{"formula": "YbNi4As2", "sg": "P42/mnm", "xc": "r2SCAN+rVV10", "remark": "doubtful: it includes the strain energy of another functional's geometry", "formation enthalpy [eV per atom]": -0.62}
{"formula": "Mg₅In", "sg": "Amm2", "xc": "AM05", "remark": "doubtful: it includes the strain energy of another functional's geometry", "formation enthalpy [eV per atom]": -0.04}
{"formula": "PtNiCu₂Al₆", "sg": "Cm", "xc": "LDA", "remark": "doubtful: it includes the strain energy of another functional's geometry", "formation enthalpy [eV per atom]": -0.50}
{"formula": "HfZr₇Pt₂Cu₂", "sg": "Cm", "xc": "r²SCAN", "formation enthalpy [eV per atom]": -0.46}
{"formula": "ordered Fe₂Ga₀.₅Al₂.₅", "sg": "P4/mmm", "xc": "LDA", "remark": "doubtful: it includes the strain energy of another functional's geometry", "formation enthalpy [eV per atom]": -0.26}
{"formula": "Ca₆O₅F", "sg": "C2/m", "xc": "r2SCAN+D3(BJ)", "formation enthalpy [eV per atom]": -3.18}
{"formula": "Cu₄Hg₂Si₂Te₅S₃", "sg": "P1", "xc": "r²SCAN", "formation enthalpy [eV per atom]": -0.25}
{"formula": "CaLaAgTe₃", "sg": "P2₁/m", "xc": "PBEsol+D3(BJ)", "remark": "doubtful: it includes the strain energy of another functional's geometry", "formation enthalpy [eV per atom]": -1.21}
{"formula": "Ba2SrMnS6", "sg": "Fm-3m", "xc": "r²SCAN", "remark": "doubtful: it includes the strain energy of another functional's geometry", "formation enthalpy [eV per atom]": -1.45}
{"formula": "Sr2ZnPBi", "sg": "Cmc21", "xc": "SevenNet-l3i5 (machine-learned potential)", "formation enthalpy [eV per atom]": -0.83}
{"formula": "Hf2VMo3Si3", "sg": "Amm2", "xc": "MACE-MPA-0 (machine-learned potential)", "formation enthalpy [eV per atom]": -0.61}
{"formula": "CsRbLiCdF₆", "sg": "F-43m", "xc": "GGA-PBEsol", "formation enthalpy [eV per atom]": -2.35}
{"formula": "Sn₃PbSSeTe₂", "sg": "I4mm", "xc": "rMS-RPBEl", "remark": "doubtful: it includes the strain energy of another functional's geometry", "formation enthalpy [eV per atom]": -0.27}
{"formula": "C14 NbCr₂", "xc": "SevenNet-0 (machine-learned potential)", "formation enthalpy [eV per atom]": -0.13, "lab value": "NbCr2 (Fd-3m): formation enthalpy = -8.701 kJ/mol (drop solution calorimetry)"}
{"formula": "BeZn₃Te₄", "sg": "P-43m", "xc": "GGA-PBEsol", "formation enthalpy [eV per atom]": -0.38}
{"formula": "PdPt₃Si₈", "sg": "C2/m", "xc": "AM05", "remark": "doubtful: it includes the strain energy of another functional's geometry", "formation enthalpy [eV per atom]": -0.45}
{"formula": "ScAuSn", "sg": "P-62m", "xc": "GGA-PBEsol", "formation enthalpy [eV per atom]": -0.68}
{"formula": "Hf₂ScPt₂Ag₃", "sg": "Amm2", "xc": "r²SCAN", "formation enthalpy [eV per atom]": -0.63}
{"formula": "SrGaP", "sg": "Pnma", "xc": "HSE06", "remark": "doubtful: it includes the strain energy of another functional's geometry", "formation enthalpy [eV per atom]": -0.88}
{"formula": "CoPtNiSi₃", "sg": "R3m", "xc": "HSE06", "remark": "doubtful: it includes the strain energy of another functional's geometry", "formation enthalpy [eV per atom]": -0.28}
{"formula": "TaTiVSnS8", "sg": "P2/m", "xc": "r2SCAN+D3(BJ)", "formation enthalpy [eV per atom]": -1.09}
{"formula": "calcium metatantalate (CaTa₂O₆)", "sg": "C2/m", "xc": "mBEEF", "remark": "doubtful: it includes the strain energy of another functional's geometry", "formation enthalpy [eV per atom]": -3.23}
{"formula": "CaAsP2", "sg": "P-1", "xc": "r²SCAN", "formation enthalpy [eV per atom]": -0.68}
{"formula": "Sc₄InAl₂N₇", "sg": "R-3m", "xc": "GGA-PBEsol", "formation enthalpy [eV per atom]": -1.46}